DFT results

PBEsol gives tetragonal Ca₂MoInN (P4/mmm) a formation energy of -0.41 eV/atom.
PBEsol gives tetragonal K₂Ca₂BiAs (P4mm) (remark: doubtful) an average high-frequency dielectric constant of 6.604 and a n_avg (long-wavelength limit, mean over directions) of 2.570.
HSE06 gives NaBeAs (P4/nmm) a calculated minimum direct energy gap of 2.067 eV.
PET-OMat-S (machine-learned potential) gives Ag2FeSnS4 (Fmm2) a V/N of 23.1 A^3/atom. As measured, Ag2FeSnS4 (I-42m) has a volume of 22.57 Å³/atom (diffraction).
PBEsol predicts that dhcp Cu has an average DOS within approximately ±0.2 eV of the Fermi level of 0.309 states/eV per atom and an average band velocity magnitude at EF of 10.31 10⁵ m/s.
PBEsol on HSE06 bands + spin-orbit coupling predicts that trigonal MgZnS₂ (P3m1) (+2.4% (0001) biaxial strain) has a direction-averaged μe at 300 K of 238.5 cm²/(V s), an average electron mobility in the strained plane at 300 K of 255.6 cm²/(V s), an electron mobility perpendicular to the strained plane at 300 K of 204.4 cm²/(V s), a μp at 300 K (isotropic average) of 26.99 cm²/(V s), an average hole mobility in the strained plane at 300 K of 15.53 cm²/(V s) and an out-of-plane hole mobility at 300 K (normal to the strain plane) of 49.92 cm²/(V s).
PBEsol predicts that tetragonal MgCo₃Al₂ (P4/mmm) has an intrinsic resistivity at 300 K of 4.4 μΩ·cm.
EAM (force field) gives Mg4Al (Immm) a minimum optical phonon frequency ω_min at the Γ point (imaginary modes negative) of 83.00 cm^-1.
PBEsol predicts that monoclinic ZrTaC (P2₁/m) (remark: without LO-TO splitting) has a top zone-centre optical mode of 631 cm^-1.
MACE-MPA-0+D3(BJ) (machine-learned potential) predicts that trigonal Sn₂ZrS₄Se₂ (P3m1) has a second-order elastic constant C44 of 10.22 GPa and a νH of 0.247.
GW (G0W0 from PBEsol) gives orthorhombic Sr₂Ta₂O₇ (Cmcm) (+2.25% [100]/[001] shear strain) a calculated band gap of 4.64 eV. Measurements on unstrained Sr2Ta2O7 (Cmcm) find a band gap of 4.55 eV (powder).
HSE06 predicts that Sr2ZnSi3 (Cm) (remark: doubtful: it includes the strain energy of another functional's geometry) has a formation energy of -0.27 eV/atom.